DFT results

Sr(SCN)2 in C2/c by r2SCAN meta-GGA → bulk over shear modulus 1.76, longitudinal sound speed 4.34 km/s, transverse sound speed 2.47 km/s, mean sound speed 2.75 km/s, Debye temperature 305 K, minimum lattice thermal conductivity 0.72 W/(m K)
LaSnGe in Cmcm by r2SCAN meta-GGA (remark: metallic, and in good metals electrons carry most of the heat) → bulk over shear modulus 1.74, longitudinal sound speed 4.12 km/s, transverse sound speed 2.35 km/s, mean sound speed 2.61 km/s, Debye temperature 257 K, minimum lattice thermal conductivity 0.54 W/(m K)
TiNbSe₄ in P2/m, monoclinic by r2SCAN+rVV10 (remark: metallic, and in good metals electrons carry most of the heat) → bulk over shear modulus 1.91, longitudinal sound speed 3.43 km/s, transverse sound speed 1.90 km/s, mean sound speed 2.12 km/s, Debye temperature 223 K, minimum lattice thermal conductivity 0.50 W/(m K)
Ti₅In₄ in I4/mmm, tetragonal by r2SCAN meta-GGA (remark: metallic, and in good metals electrons carry most of the heat) → bulk over shear modulus 2.39, longitudinal sound speed 4.73 km/s, transverse sound speed 2.45 km/s, mean sound speed 2.74 km/s, Debye temperature 306 K, minimum lattice thermal conductivity 0.75 W/(m K)
La₃Pd₄Zn₂ in C2/m, monoclinic by r2SCAN meta-GGA (remark: metallic, and in good metals electrons carry most of the heat) → bulk over shear modulus 5.06, longitudinal sound speed 3.44 km/s, transverse sound speed 1.36 km/s, mean sound speed 1.54 km/s, Debye temperature 164 K, minimum lattice thermal conductivity 0.43 W/(m K)
BaLaON in Pca21 by r2SCAN meta-GGA → bulk over shear modulus 4.39, longitudinal sound speed 3.95 km/s, transverse sound speed 1.65 km/s, mean sound speed 1.87 km/s, Debye temperature 194 K, minimum lattice thermal conductivity 0.49 W/(m K)
SrRhGeN in P4/nmm, tetragonal by r2SCAN meta-GGA (remark: metallic, and in good metals electrons carry most of the heat) → bulk over shear modulus 2.06, longitudinal sound speed 5.21 km/s, transverse sound speed 2.83 km/s, mean sound speed 3.15 km/s, Debye temperature 360 K, minimum lattice thermal conductivity 0.89 W/(m K)
trogtalite (cobalt diselenide) by r2SCAN meta-GGA → bulk over shear modulus 1.66, longitudinal sound speed 4.86 km/s, transverse sound speed 2.81 km/s, mean sound speed 3.12 km/s, Debye temperature 361 K, minimum lattice thermal conductivity 0.88 W/(m K) [experiment: Debye temperature = 345 K (calorimetric, low-temperature specific heat)]
V₂O₂(CN₂) in P3̄m1, trigonal by r2SCAN meta-GGA → bulk over shear modulus 4.07, longitudinal sound speed 7.68 km/s, transverse sound speed 3.30 km/s, mean sound speed 3.73 km/s, Debye temperature 513 K, minimum lattice thermal conductivity 1.7 W/(m K)
La₂YScSe₆ in P2₁/c, monoclinic by r2SCAN+rVV10 → bulk over shear modulus 2.17, longitudinal sound speed 4.34 km/s, transverse sound speed 2.32 km/s, mean sound speed 2.59 km/s, Debye temperature 257 K, minimum lattice thermal conductivity 0.56 W/(m K)
ordered Ba₀.₅Sr₁.₅Au in C2/m, monoclinic by r2SCAN meta-GGA (remark: metallic, and in good metals electrons carry most of the heat) → bulk over shear modulus 2.21, longitudinal sound speed 2.39 km/s, transverse sound speed 1.27 km/s, mean sound speed 1.42 km/s, Debye temperature 124 K, minimum lattice thermal conductivity 0.24 W/(m K)
C₁₀H₁₁CrNO₂ in P2₁/m, monoclinic by r2SCAN+rVV10 → bulk over shear modulus 2.34, longitudinal sound speed 3.56 km/s, transverse sound speed 1.86 km/s, mean sound speed 2.08 km/s, Debye temperature 290 K, minimum lattice thermal conductivity 0.89 W/(m K)
Hf₃Pt₄Sb₄ in I4̄2m, tetragonal by r2SCAN meta-GGA → bulk over shear modulus 2.38, longitudinal sound speed 4.10 km/s, transverse sound speed 2.13 km/s, mean sound speed 2.38 km/s, Debye temperature 249 K, minimum lattice thermal conductivity 0.58 W/(m K)
V₃Fe in Pm3̄n, cubic by r2SCAN meta-GGA (remark: metallic, and in good metals electrons carry most of the heat) → bulk over shear modulus 2.09, longitudinal sound speed 6.59 km/s, transverse sound speed 3.57 km/s, mean sound speed 3.98 km/s, Debye temperature 511 K, minimum lattice thermal conductivity 1.4 W/(m K)
Sc₁₀Sb₃Te₃ in P6̄2m, hexagonal by r2SCAN meta-GGA (remark: metallic, and in good metals electrons carry most of the heat) → bulk over shear modulus 1.89, longitudinal sound speed 4.92 km/s, transverse sound speed 2.74 km/s, mean sound speed 3.05 km/s, Debye temperature 320 K, minimum lattice thermal conductivity 0.72 W/(m K)
C₂HAgN₄O₂ in P2₁/c, monoclinic by r2SCAN+rVV10 → bulk over shear modulus 3.10, longitudinal sound speed 3.47 km/s, transverse sound speed 1.65 km/s, mean sound speed 1.86 km/s, Debye temperature 249 K, minimum lattice thermal conductivity 0.77 W/(m K)
Co₄NiPt₄ in I4/mmm, tetragonal by r2SCAN meta-GGA (remark: metallic, and in good metals electrons carry most of the heat) → bulk over shear modulus 2.74, longitudinal sound speed 4.76 km/s, transverse sound speed 2.36 km/s, mean sound speed 2.65 km/s, Debye temperature 335 K, minimum lattice thermal conductivity 0.95 W/(m K)
Ba(O₂)F in Cm, monoclinic by r2SCAN meta-GGA → bulk over shear modulus 2.87, longitudinal sound speed 3.10 km/s, transverse sound speed 1.51 km/s, mean sound speed 1.70 km/s, Debye temperature 197 K, minimum lattice thermal conductivity 0.52 W/(m K)
NdMoBO₆ in P2₁/c, monoclinic by r2SCAN meta-GGA → bulk over shear modulus 2.14, longitudinal sound speed 5.18 km/s, transverse sound speed 2.78 km/s, mean sound speed 3.10 km/s, Debye temperature 398 K, minimum lattice thermal conductivity 1.1 W/(m K)
Sc₄GeSiC in Cmcm, orthorhombic by r2SCAN meta-GGA (remark: metallic, and in good metals electrons carry most of the heat) → bulk over shear modulus 1.44, longitudinal sound speed 7.18 km/s, transverse sound speed 4.31 km/s, mean sound speed 4.77 km/s, Debye temperature 533 K, minimum lattice thermal conductivity 1.2 W/(m K)
Cu₂AuGe₄ in C2/m, monoclinic by r2SCAN meta-GGA (remark: metallic, and in good metals electrons carry most of the heat) → bulk over shear modulus 3.88, longitudinal sound speed 3.98 km/s, transverse sound speed 1.74 km/s, mean sound speed 1.97 km/s, Debye temperature 227 K, minimum lattice thermal conductivity 0.63 W/(m K)
ThRhBi in F-43m by r2SCAN+rVV10 → bulk over shear modulus 2.53, longitudinal sound speed 3.89 km/s, transverse sound speed 1.98 km/s, mean sound speed 2.22 km/s, Debye temperature 224 K, minimum lattice thermal conductivity 0.50 W/(m K)
CaIrZnGe in R3m, rhombohedral by r2SCAN meta-GGA (remark: metallic, and in good metals electrons carry most of the heat) → bulk over shear modulus 2.34, longitudinal sound speed 4.09 km/s, transverse sound speed 2.14 km/s, mean sound speed 2.39 km/s, Debye temperature 261 K, minimum lattice thermal conductivity 0.63 W/(m K)
LaHfNbN₃ in P2₁/m, monoclinic by r2SCAN meta-GGA (remark: metallic, and in good metals electrons carry most of the heat) → bulk over shear modulus 1.86, longitudinal sound speed 6.35 km/s, transverse sound speed 3.55 km/s, mean sound speed 3.96 km/s, Debye temperature 498 K, minimum lattice thermal conductivity 1.3 W/(m K)
Ag2Cl13 in P-1 by r2SCAN+rVV10 → bulk over shear modulus 2.50, longitudinal sound speed 2.65 km/s, transverse sound speed 1.35 km/s, mean sound speed 1.52 km/s, Debye temperature 152 K, minimum lattice thermal conductivity 0.34 W/(m K)
graftonite iron(II) phosphate in P2₁/c, monoclinic by r2SCAN+U → bulk over shear modulus 2.51, longitudinal sound speed 5.89 km/s, transverse sound speed 3.01 km/s, mean sound speed 3.37 km/s, Debye temperature 443 K, minimum lattice thermal conductivity 1.3 W/(m K)
Na₂InF₅ in Cmcm, orthorhombic by r2SCAN meta-GGA → bulk over shear modulus 2.94, longitudinal sound speed 4.23 km/s, transverse sound speed 2.05 km/s, mean sound speed 2.30 km/s, Debye temperature 271 K, minimum lattice thermal conductivity 0.73 W/(m K)
BaBi₆O₄(PO₄)₄ in P1̄, triclinic by r2SCAN meta-GGA → bulk over shear modulus 1.76, longitudinal sound speed 3.98 km/s, transverse sound speed 2.26 km/s, mean sound speed 2.52 km/s, Debye temperature 311 K, minimum lattice thermal conductivity 0.81 W/(m K)
CaCu₄P₂ in R3̄m, rhombohedral by r2SCAN meta-GGA (remark: metallic, and in good metals electrons carry most of the heat) → bulk over shear modulus 2.84, longitudinal sound speed 5.10 km/s, transverse sound speed 2.49 km/s, mean sound speed 2.80 km/s, Debye temperature 340 K, minimum lattice thermal conductivity 0.93 W/(m K)
HfZrTiNi₂Pd₂As₄ in Pm, monoclinic by r2SCAN meta-GGA (remark: metallic, and in good metals electrons carry most of the heat) → bulk over shear modulus 2.17, longitudinal sound speed 5.14 km/s, transverse sound speed 2.74 km/s, mean sound speed 3.06 km/s, Debye temperature 358 K, minimum lattice thermal conductivity 0.91 W/(m K)
YAlS₃ in Pnma, orthorhombic by r2SCAN meta-GGA → bulk over shear modulus 2.07, longitudinal sound speed 6.37 km/s, transverse sound speed 3.45 km/s, mean sound speed 3.85 km/s, Debye temperature 428 K, minimum lattice thermal conductivity 1.0 W/(m K)
Zr2RhAu in Amm2 by r2SCAN meta-GGA (remark: metallic, and in good metals electrons carry most of the heat) → bulk over shear modulus 3.51, longitudinal sound speed 4.55 km/s, transverse sound speed 2.07 km/s, mean sound speed 2.33 km/s, Debye temperature 259 K, minimum lattice thermal conductivity 0.67 W/(m K)